| formula | space group | case | method | result | observed |
|---|---|---|---|---|---|
| C₁₄H₈Fe₂N₆O₄S₄ | P-1 | 6 GPa | HSE06+D3 | average volume per atom 10.3 Å3/atom | C14H8Fe2N6O4S4 (P-1) at ambient pressure: volume = 12.81 Å³/atom (273 K, diffraction) |
| TiSn₃S₇Te | P3m1 | +2.4% uniaxial deformation along [11-20], cell otherwise fixed | r2SCAN+rVV10 | computed band gap Eg 0.00 eV | - |
| L12 FePd₃ | - | -2.4% uniaxial deformation along [110], cell otherwise fixed | r2SCAN | electronic density of states near the Fermi level (within about 0.2 eV) 0.540 states/eV per atom; avg. Fermi velocity vF 3.788 10⁵ m/s; spin polarization near the Fermi level -49.35 %; largest atomic spin magnetic moment 3.556 μB; E(ε) − E(0) 8.580 meV/atom; axial stress under uniaxial loading (tensile positive) -8.363 GPa | unstrained FePd3 (Cu3Au type, Pm-3m): ordered moment = 2.7 μB (for Fe) |
| palmierite-type strontium orthovanadate | - | - | mTASK | computed band gap Eg 4.92 eV | band gap = 3.45 eV (powder, 295 K, UV-visible diffuse reflectance) |
| MgSn4Te5 | I4/m | - | SOGGA | computed band gap Eg 0.00 eV | - |
| IGZO | R3m | +3% [11-20]/[1-100] shear strain | PBEsol | E(ε) − E(0) 1.792 meV/atom; tangential stress 1.674 GPa | - |
| La2FeIr4Sn3 | P-4m2 | - | optB86b-vdW | computed band gap Eg 0.00 eV | - |
| CaSnS₂ | P4/mmm | - | LDA (VWN) | computed band gap Eg 0.00 eV | - |